Calculated properties

When O6 Sc1 Sn2 Ta1 (No. 123) is calculated with DFT-PBE, the volume is 14 Å³/atom.

We ran DFT-PBEsol on Hf2Zr3O10 (R-3m) (at 2 GPa) and found that its volume is 11 Å³/atom.

We ran rev-vdW-DF2 on thallium(I) hexafluorosilicate (No. 225) (-3% biaxial strain parallel to (111)) and found that its volume is 17 Å³/atom.

We ran PET-OMat-S (machine-learned potential) on As1 Ga1 N1 Sb1 (No. 6) and found that its volume is 20 Å³/atom.

We ran DFT (LDA) on Bi1 Br1 Sn1 (No. 156) and found that its volume is 32 Å³/atom.

Measurements on GaN (P63mc) find a volume of 11.52 Å³/atom (diffraction). When gallium(III) nitride is calculated with DFT-PBE, the volume is 12 Å³/atom.

We ran PET-OMAD-S (machine-learned potential) on Hf1 Mo3 N6 W2 (No. 164) and found that its volume is 10 Å³/atom.

We ran DFT-PBE on Pb3 Si1 V3 Zr2 (No. 189) and found that its volume is 20 Å³/atom.

In the lab, unstrained SiO2 (C2221) shows a volume of 15.08 Å³/atom (diffraction). When orthorhombic tridymite (silicon dioxide) (No. 20) (uniaxially strained by -1% along [100]) is calculated with non-SCC DFTB (tight binding), the volume is 14 Å³/atom.

We ran PBE+D3(BJ) on AuBiCl4 (Cmmm) (at 6 GPa) and found that its volume is 25 Å³/atom.

We ran GFN1-xTB (tight binding) on Al1 As4 Ga4 P1 (No. 160) and found that its volume is 23 Å³/atom.

When Mg1 O2 Zn1 (No. 160) (+3% biaxial strain parallel to (0001)) is calculated with DFT-PBE, the volume is 13 Å³/atom.

When Ge2 Hf1 O8 Zr1 (No. 47) is calculated with DFT (r2SCAN), the volume is 11 Å³/atom.

As measured, unstrained GeO2 (P42/mnm) has a volume of 9.26 Å³/atom (diffraction). We ran PET-OMat-S (machine-learned potential) on rutile germanium oxide (uniaxially strained by -0.75% along [110]) and found that its volume is 10 Å³/atom.

We ran GFN1-xTB (tight binding) on SnGe6C (P3m1) and found that its volume is 22 Å³/atom.

Experimentally, unstrained Ga2O3 (C2/m) has a volume of 10.44 Å³/atom (273 K, diffraction). When beta-gallia (+3% biaxial strain parallel to (001)) is calculated with MACE-MPA-0+D3(BJ) (machine-learned potential), the volume is 11 Å³/atom.

In experiments on unstrained Te (P3121), the volume is 34.00 Å³/atom (diffraction). When trigonal tellurium (uniaxially strained by -0.5% along [1$\bar{1}$00]) is calculated with optB86b-vdW, the volume is 33 Å³/atom.

We ran vdW-DF2 on Ti1 W1 Zn6 (No. 123) (+3% biaxial strain parallel to (001)) and found that its volume is 16 Å³/atom.

We ran MACE-MPA-0 (machine-learned potential) on Ge1 N8 Si4 Sn1 (No. 6) and found that its volume is 12 Å³/atom.

When Al2 Se1 Te1 (No. 187) is calculated with PET-MAD-S 1.6+D3(BJ) (machine-learned potential), the volume is 28 Å³/atom.

When Ge6 Si1 Sn3 (No. 160) (+0.5% biaxial strain parallel to (0001)) is calculated with GFN1-xTB (tight binding), the volume is 27 Å³/atom.

We ran SevenNet-l3i5 (machine-learned potential) on Al2CTe (R3m) (-3% uniaxial strain along [1-100]) and found that its volume is 18 Å³/atom.

We ran rev-vdW-DF2 on HfWN2 (C2/m) and found that its volume is 11 Å³/atom.

When SnSi7C4Ge4 (P3m1) is calculated with SevenNet-0 (machine-learned potential), the volume is 15 Å³/atom.